Computed values

## CdMnS2 (space group R3m)
GGA-PBE results
remark: not the ground state; without LO-TO splitting
ω_max(Γ): 292 cm^-1

## SnSi3C2Ge2 (space group Pmm2)
PET-MAD-S 1.6 (machine-learned potential) results
remark: doubtful: it relaxed to a cell whose proportions differ from the given one's by over 8%; without LO-TO splitting
ω_max(Γ): 694 cm^-1

## Na2Au (space group I4/mcm)
GGA-PBE results
remark: without LO-TO splitting
ω_max(Γ): 168 cm^-1

## TiSi (space group Cmmm), +2% uniaxial strain along [100], other dimensions held
GGA-PBE results
remark: without LO-TO splitting
ω_max(Γ): 340 cm^-1

## LiMgPtSn (space group F-43m)
GGA-PBEsol results
remark: without LO-TO splitting
ω_max(Γ): 346 cm^-1

## MoS2, 2D slab
DFT-LDA results
remark: without LO-TO splitting
ω_max(Γ): 476 cm^-1

## MgRhP2 (space group R3m)
SevenNet-l3i5 (machine-learned potential) results
remark: without LO-TO splitting
ω_max(Γ): 348 cm^-1

## GeSi3 (space group R3m), under biaxial strain of +2.4% in the (0001) plane
GGA-PBEsol results
remark: without LO-TO splitting
ω_max(Γ): 473 cm^-1
lab value: Si0.75Ge0.25 (diamond-type random alloy, Fd-3m): highest zone-centre phonon = 502 cm⁻¹ (film, 300 K, Raman scattering)